Computed values

We ran GGA-PBE on anti-Th3P4-type La4Sb3 (-0.8% uniaxial deformation along [111]) and found that its cell parameter a is 9.702 Å, its ρ_calc is 6.698 g/cm3, its average nearest-neighbor distance is 3.226 Å, its distance from antimony to the closest atom in its first coordination shell is 3.225 Å, its largest Sb–ligand distance in the first coordination shell is 3.508 Å and its average transverse strain is 0.263 %. Measurements on unstrained La4Sb3 (I-43d) find a = 9.649 Å (diffraction).

We ran PBE+D3(BJ) on WMo3S8 in Imm2 (+0.5% biaxial strain in the (010) plane) and found that its largest S–ligand distance in the first coordination shell is 2.410 Å and its strain component in the direction normal to (010) is -0.164 %.

When titanium disulfide (TiS2) in P63/mmc (-1.5% uniaxial deformation along [0001]) is calculated with LDA, the E_strain is 0.513 meV per atom and the uniaxial stress (tension positive) is -0.466 GPa.

We ran PW91 on Ge2Sn2SeTe3 in P4/mmm (remark: doubtful: it includes the strain energy of another functional's geometry) and found that its enthalpy of formation is -0.18 eV/atom.